Calculated properties

- MgN2Zr in R-3m: WC volume 11 Å³ per atom
- HfN3TaZr in P3m1, at 20 GPa: DFT (PBE) volume 11 Å³ per atom
- ZrSe3 (zirconium triselenide) in P21/m: DFT (LDA) volume 22 Å³ per atom [expt.: volume 23.89 Å³/atom (diffraction)]
- AgCuF4 in P21/c: PBE+D3(BJ) volume 13 Å³ per atom
- LaNO2Zr in Pmma, at 10 GPa: DFT (PBEsol) volume 13 Å³ per atom
- NbRu5Ta2Ti2 in P4/mmm: SevenNet-0 (machine-learned potential) volume 16 Å³ per atom
- CoFeMn2 in P4/mmm: SevenNet-l3i5 (machine-learned potential) (remark: doubtful: it relaxed to a cell whose proportions differ from the given one's by over 8%) volume 11 Å³ per atom
- NaBiS2 in P4/mmm: MACE-MPA-0 (machine-learned potential) volume 23 Å³ per atom